First-principles data

| Crystal | Symmetry | Case | Method | Theoretical energy gap [eV] | experimental value |
|---|---|---|---|---|---|
| hexagonal WS$_{2}$ | #194 | +2% uniaxial strain along [11-20] | DFT-r2SCAN | 0.97 | unstrained WS2 (P63/mmc): band gap 1.38 eV |